Simulation summary

## V4Ru5Zn (space group P4/mmm)
DFT-r2SCAN results
remark: the magnetic order is undecided
maximum on-site magnetic moment: 0.58 μB
volume magnetization μ_0M: 0.13 T
magnitude of the spin polarization at the Fermi level: 58 %
E(lowest non-FM order) − E(FM): 0.0 meV per magnetic atom

## α-quartz GeO2 (space group P3121)
r²SCAN with the gap of HSE06, with independent particles results
max. principal optical refractive index extrapolated to zero photon energy: 1.69
E_0 (Wemple-DiDomenico model): 11.5 eV

## Bi6O12Ta (space group R-3, rhombohedral)
DFT-r2SCAN results
ρ_calc: 9.27 g/cc
energy relative to the most stable decomposition products: 48 meV/atom
cohesive energy of the solid: 4.51 eV/atom
D(E_F): 0.49 per eV per atom

## Sc3Ir3Ge2B (space group P-62m)
the bands' velocities (r²SCAN, with PBEsol's spin-orbit correction) results
Drude plasma energy at the r2SCAN level, with any correction for the spin-orbit interaction: 4.78 eV

## orthorhombic H2Sr
r²SCAN's bands fitted to HSE06's (with spin-orbit coupling) results
band-gap energy of the bands employed, from HSE06 with spin-orbit coupling (SOC): 4.12 eV

## Ca2InN4Sb (space group Pmn2_1, orthorhombic)
DFT-r2SCAN results
ε_elec from r2SCAN: 5.64

## CaAg2Ga (space group Pnma), (111) surface
DFT-r2SCAN results
γ_surf: 0.91 J/m^2

## Cu2ZnSiSe4 (space group Pmn21)
r²SCANh results
high-frequency dielectric constant ε_∞: 7.17
lowest Γ-point optical vibrational wavenumber: 49 cm^-1
maximum phonon frequency ω_max at Γ (with NAC): 439 cm^-1

## Zn5Te4Se (space group R3m), temperature: 300, mass of: Se, mass: 32.1
Boltzmann equation in r²SCAN, with Se's mass set to 32.1 results
directionally averaged κ_L at 300 K from the r2SCAN phonon BTE with one element's mass altered: 10.76 W m-1 K-1
lattice thermal conductivity along the most conductive direction at 300 K (BTE, r2SCAN, atomic mass of one element changed): 11.57 W m-1 K-1
lowest directional κ_L at 300 K (r2SCAN, phonon BTE, mass of one element altered): 9.14 W m-1 K-1
ratio of κ_ph along the most conductive direction to that along the least conductive at 300 K with one element assigned a different mass (Boltzmann transport, r²SCAN meta-GGA): 1.27
r2SCAN BTE isotope-pure κ_ph at T = 300 K, averaged over directions, with one element assigned a different mass: 11.07 W m-1 K-1
average frequency-normalised phonon broadening at 300 K from Boltzmann transport in r2SCAN with a modified mass for one element: 1.50 %

## AsGd4Se3 (space group R-3m, rhombohedral), temperature: 300
DFT-r2SCAN results
remark: without scattering by electrons or spins; metallic, and in good metals electrons carry most of the heat; the lattice part leaves out scattering by electrons, so may be too high
r2SCAN-BTE phonon thermal conductivity at 300 K, maximised over all directions: 15.17 W m-1 K-1
isotopically pure average lattice thermal conductivity at 300 K (r2SCAN, BTE): 15.42 W m-1 K-1
r2SCAN-BTE κ_l ∥ a at 300 K: 15.17 W m-1 K-1
b-axis lattice thermal conductivity at 300 K from the Boltzmann transport equation with r2SCAN: 15.17 W m-1 K-1
c-axis lattice thermal conductivity at 300 K from the Boltzmann transport equation with r2SCAN: 14.96 W m-1 K-1

## Gd2Mo3O12 (space group C2/c)
r²SCAN+U, with HSE06's ε∞ results
maximum phonon frequency ω_max at Γ (with NAC): 966 cm^-1

## InTc (space group P4/nmm, tetragonal)
r²SCAN+rVV10 results
volume: 18.4 Å³/atom

## LaFeTeO6 (space group P-31c), temperature: 300
Boltzmann equation in PET-OMat, on a structure that the potential relaxed and DFT didn't results
mean ratio of phonon linewidth to phonon frequency at 300 K from the Boltzmann equation with MLIP force constants: 1.47 %
proportion of lattice thermal conductivity due to interband phonon tunnelling at 300 K (Boltzmann transport, machine-learned interatomic potential): 4.90 %
four-phonon scattering fraction for heat-carrying phonons at 300 K (BTE, MLIP): 4.7 %
cutoff MFP giving half of the total lattice thermal conductivity at 300 K by the BTE with a machine-learned force field: 23.2 nm

## BaO3Se (space group P2_1/m, monoclinic)
DFT-r2SCAN results
ε_elec from r2SCAN: 3.25

## Hf2IrMn3 (space group R-3m, rhombohedral)
Meep, on r²SCAN results
extinction ratio of the wire grid at 365 nm: 32.9 dB
TM transmittance of the wire-grid polarizer at 365 nm: 66 %

## AuIrTh2 (space group R-3m, rhombohedral)
DFT-r2SCAN results
net spin moment: 0.00 μB/atom

## BiCuPtS3 (space group P212121), (001) surface
DFT-r2SCAN results
γ_surf: 0.35 J/m^2

## Sc3MgAu4 (space group Im-3m)
r²SCAN+rVV10 results
ΔH_f: -0.78 eV/atom

## (11-20) Au4SrZn6 surface (space group P-6m2, hexagonal)
DFT-r2SCAN results
E_vac − E_F: 4.09 eV

## α-SnSe (space group Pnma), bands: hse06, direction: fastest, kelvin: 300, field: 100, length: 50, screening: 0.074, height: 0.02
ensemble Monte Carlo (on r²SCAN's valleys corrected by HSE06, with an input set by hand) results
remark: with an input chosen by hand, with couplings borrowed from higher states
maximum electron drift velocity: 0.74 10⁷ cm/s
electric field to reach 90% of the maximum electron drift velocity: 67 kV/cm
electron drift velocity reduction from E_peak to 2E_peak: 15 %
electron v_d (100 kV/cm): 0.74 10⁷ cm/s
average carrier energy for electrons under a 100 kV/cm applied field: 0.224 eV
mean electron velocity over the first 50 nm of travel (E = 100 kV/cm): 0.87 10⁷ cm/s

## SSbSc2 (space group Pnma, orthorhombic)
the Boltzmann equation for a metal (on r²SCAN's electron-phonon coupling, with PBEsol's spin-orbit correction) results
electron mean free path λ at 300 K (r2SCAN, with any SOC correction): 8.4 nm
resistivity due to electron-phonon scattering at 300 K: 43.84 uOhm cm
ρ(300 K) for 8 nm × 8 nm wire (r2SCAN, SOC-corrected where applicable): 65.4 uOhm cm
τ_Drude (300 K, r2SCAN, SOC-corrected where applicable): 22.3 fs
r2SCAN electrical resistivity anisotropy ratio (max/min, including any SOC correction): 2.80
electrical resistivity due to phonon scattering at 300 K in the direction of highest conductivity (r²SCAN plus any spin-orbit coupling correction): 33.55 uOhm cm

## Hf2NbMn8Al (space group P3m1)
DFT-r2SCAN results
G: 80 GPa
elastic modulus: 184 GPa

## tetradymite-type Sb2Te2Se (space group R-3m)
G0W0@r²SCAN results
calculated G₀W₀ quasiparticle gap to which the spectrum is aligned: 0.39 eV
calculated fundamental band gap from G₀W₀: 0.39 eV
experimental value: band gap 0.34 eV (296 K, optical transmission)

## AuK3S2 (space group R-3c, rhombohedral)
DFT-r2SCAN results
r2SCAN-BTE κ_l ∥ a at 300 K: 1.44 W m-1 K-1
b-axis lattice thermal conductivity at 300 K from the Boltzmann transport equation with r2SCAN: 1.44 W m-1 K-1
c-axis lattice thermal conductivity at 300 K from the Boltzmann transport equation with r2SCAN: 1.96 W m-1 K-1
Λ_50 at 300 K (phonon BTE, r2SCAN): 27.0 nm
isotopically pure average lattice thermal conductivity at 300 K (r2SCAN, BTE): 1.62 W m-1 K-1
four-phonon contribution to the total scattering rate of heat-carrying phonons at 300 K (BTE, r2SCAN): 9.7 %

## C5NbZr4 (space group R-3m, rhombohedral), start: r²SCAN
G0W0@r²SCAN results
τ_e at 2 eV (G₀W₀): 9.5 fs
inelastic mean free path (IMFP) of 2 eV electrons from G₀W₀: 4.8 nm
quasihole lifetime at 2 eV from one-shot GW: 13.8 fs
inelastic mean free path (IMFP) of 2 eV holes from G₀W₀: 5.6 nm
inelastic mean free path (IMFP) of 5 eV electrons from G₀W₀: 1.2 nm

## Ca4InMg3 (space group R-3m, rhombohedral)
DFT-r2SCAN results
net spin moment: 0.00 μB/atom

## ordered Mg0.25Hg0.5Cd0.25Te (space group I-4, tetragonal)
DFT-HSE06 results
net spin moment: 0.00 μB/atom

## 1T-MoS2 (space group P-3m1, trigonal)
r²SCAN+rVV10, from the Fermi surface results
average Drude plasma frequency: 3.31 eV

## NiV2O6 (space group P-1)
r²SCAN+U results
remark: without scattering by spins
κ_L along a at 300 K (BTE, r2SCAN+U): 6.22 W m-1 K-1
lattice thermal conductivity along the b axis at 300 K (BTE, r2SCAN+U): 5.45 W m-1 K-1
c-axis lattice thermal conductivity at 300 K from the Boltzmann transport equation with r2SCAN+U: 5.91 W m-1 K-1
lattice thermal conductivity along the most conductive direction at 300 K (BTE, r2SCAN+U): 6.81 W m-1 K-1
orientation-averaged κ_ph at 300 K with all elements monoisotopic (Boltzmann transport, r2SCAN with a Hubbard U correction): 5.81 W m-1 K-1

## Ag2InMg (space group Fm-3m, cubic)
DFT-r2SCAN results
net spin moment: 0.00 μB/atom

## Ba2PrSbO6 (space group R-3)
r²SCANh results
remark: 4f levels left out
calculated bandgap energy: 5.76 eV

## ORaSZn (space group Cmcm, orthorhombic)
DFT-HSE06 results
ΔH_f: -1.83 eV/atom